formula  symmetry  case  method  remark  highest zone-center phonon [cm⁻¹]  experiment
YAgGe  #186  -  HSE06 hybrid DFT  without LO-TO splitting  201  -
Zr4Cr  #166  -  HSE06 hybrid DFT  without LO-TO splitting  230  -
MgBiSbF12  #1  (001) biaxial strain, ε∥ = +3%, ε⊥ = 0  rVV10  without LO-TO splitting  635  -
Zn2SiO4  I-42m  -  r2SCAN meta-GGA  without LO-TO splitting  912  -
corundum-type Ga2O3  -  -  DFT (PBEsol)  without LO-TO splitting  672  Ga2O3 (corundum, R-3c): highest zone-centre phonon 686.7 cm⁻¹ (film, Raman scattering)
InAl4P4As  R3m  +1% uniaxial strain along [1-100]  r2SCAN meta-GGA  without LO-TO splitting  470  -
In2Al2NP3  #25  +3% strain applied along the [010] axis  PET-OMAD-S (machine-learned potential)  without LO-TO splitting  612  -
LaOs2Al2B  #123  -  DFT (PBEsol)  without LO-TO splitting  626  -
cubic BAs  F-43m  +3% uniaxial strain along [001], other dimensions held  PET-MAD-S 1.6 (machine-learned potential)  without LO-TO splitting  655  unstrained BAs (zinc blende, F-43m): highest zone-centre phonon 698 cm⁻¹ (single crystal, 294 K, Raman spectroscopy)
CaPbF6  #225  -  BLYP  without LO-TO splitting  524  -
Cd3S2Se  Immm  at 1.5 GPa  r2SCAN meta-GGA  without LO-TO splitting  250  -
CaScZn4  #47  -  HSE06 hybrid DFT  without LO-TO splitting  225  -
GaNbF6  Fm-3m  -  PET-MAD-S 1.6 (machine-learned potential)  without LO-TO splitting  654  -
ZrCuIn2  #123  using the ZrAgIn2 cell parameters  r2SCAN meta-GGA  without LO-TO splitting  195  -
ordered Mg0.25Cd0.75S0.5Te0.5  #6  using the MgZn3S2Te2 cell parameters  r2SCAN meta-GGA  without LO-TO splitting  428  -
Rb2PdF3Cl  Amm2  +6.75% shear strain between [001] and [010]  r2SCAN meta-GGA  without LO-TO splitting  508  -
Cu3Sn  #139  -  DFT (PBEsol)  without LO-TO splitting  208  -
alpha-B  R-3m  at 10 GPa  DFT (PBEsol)  without LO-TO splitting  1237  -
Ga2S2Se  #9  -1% (001) biaxial strain  HSE06 hybrid DFT  without LO-TO splitting  404  -
CaMgAgY  #216  +1.2% strain applied along the [110] axis  HSE06 hybrid DFT  without LO-TO splitting  222  -
W2MoGeC4  P3m1  -  DFT (PBEsol)  without LO-TO splitting  733  -
BaLa3  #123  -  DFT (PBEsol)  without LO-TO splitting  102  -
orthorhombic tridymite (SiO2)  #20  -0.5% (001) biaxial strain  r2SCAN meta-GGA  without LO-TO splitting  1259  unstrained SiO2 (rutile (stishovite), P42/mnm): highest zone-centre phonon 967 cm⁻¹ (Raman scattering)
W2TaMo3  #99  -  EAM (force field)  without LO-TO splitting  231  -